Within r²SCAN, monoclinic RuBiO4 [P21/c] is found to have an E_form of -1.19 eV atom⁻¹.
a (116)-oriented ZrAl3-type Pd3Mn surface was studied in r²SCAN, where its work function φ equals 4.65 eV.
Within r²SCAN, the (001) surface of Ti2V3C4 [C2/m] is found to have a work function φ of 3.07 eV.
Within r²SCAN, Nb2CAs MAX phase [P63/mmc] is found to have a calculated energy gap of 0.00 eV. Measurements on Nb2CAs (P63/mmc) find a band gap of 0 eV (a metal, no gap).